At the HSE06 hybrid DFT level, chalcopyrite AgGaSe2 in I-42d shows a calculated smallest direct gap of 1.231 eV. As measured, AgGaSe2 (I-42d) has a band gap of 1.83 eV.
According to HSE06@PBE, wurtzite BeSe has a calculated smallest direct gap of 4.946 eV. In the lab, BeSe (zincblende, F-43m) shows a smallest direct gap of 5.5 eV (direct gap at zone centre).